HSE06+D3(BJ) gives Se in R-3m (at 8 GPa) an atomic volume of 19.7 Å^3/atom. Experiment gives Se (P21/c) at ambient pressure a volume of 30.28 Å³/atom (diffraction). DFT-LDA predicts that BaAl2HfO6 in R32 has an orientationally averaged effective hole mass (harmonic average) of 1.050 m_0.